Simulation summary

DFT (PBE) run on delafossite LaCuO2 finished: calculated lowest direct bandgap = 2.662 eV
DFT-LDA run on SnGeSi4 (#119) finished: c33 = 138.2 GPa, c44 = 66.09 GPa, ν (Hill average) = 0.223, hardness (Vickers, empirical estimate) = 8.369 GPa, longitudinal sound velocity vl (polycrystalline) = 6.361 km/s, polycrystalline transverse sound velocity = 3.797 km/s
DFT-LDA run on BaCa2Sb2 (P-3m1) finished: formation energy per atom = -1.14 eV/atom
PW91 run on Al2Mo (#123) finished: electronic DOS in a window of about ±0.4 eV centered on the Fermi energy = 0.468 states/eV per atom
DFT (PBEsol) run on K4ZnAs2 (#166) finished: lattice parameter a = 5.688 Å, c lattice constant = 26.72 Å, crystal density = 2.474 g/cm³, average nearest-neighbour interatomic distance = 2.896 Å, shortest bond length from Zn to its first coordination sphere = 2.291 Å, d_max from Zn to its first coordination shell = 2.291 Å; vs measured: a = 5.753, c = 26.866 Å (293 K, diffraction structure refinement)
r2SCAN meta-GGA run on A15 V3Ir (Pm-3n) finished: volume per atom = 13.5 Å³ per atom; vs measured: volume = 13.70 Å³/atom (diffraction)
r2SCAN meta-GGA run on WSiN2 (P3m1) finished: formation energy per atom = -0.68 eV/atom
r2SCAN meta-GGA run on C15 TaV2 (#227) finished: electronic DOS in a window of about ±0.2 eV centered on the Fermi energy = 1.303 states/eV per atom, direction-averaged Drude plasma frequency = 3.233 eV, orientation-averaged ρλ product = 8.677 10⁻¹⁶ Ω m²
PET-MAD-S 1.6 (machine-learned potential) run on HfGa2 (#191) (remark: doubtful: it relaxed to a cell whose proportions differ from the given one's by over 8%) finished: volume per atom = 17.0 Å³ per atom; vs measured: HfGa2 (I41/amd): volume = 17.36 Å³/atom (diffraction)
PET-OMat-S+D3(BJ) (machine-learned potential) run on CsZnPS4 (#82) (remark: without LO-TO splitting) finished: highest Γ-point phonon frequency = 491 1/cm
DFT-LDA run on B2 RuGa (#221), ε_biax = +2% in the (110) plane, all other strains zero (remark: without LO-TO splitting) finished: highest Γ-point phonon frequency = 213 1/cm
DFT (PBEsol) run on NbMoCSi (#156), keeping the WMoCSi lattice finished: electronic DOS in a window of about ±0.2 eV centered on the Fermi energy = 0.705 states/eV per atom, average electron speed at the Fermi level = 2.715 10⁵ m/s, direction-averaged Drude plasma frequency = 3.736 eV, Drude plasma frequency for light polarized in the basal plane = 3.648 eV, ħω_p,c = 3.906 eV, orientation-averaged ρλ product = 10.70 10⁻¹⁶ Ω m²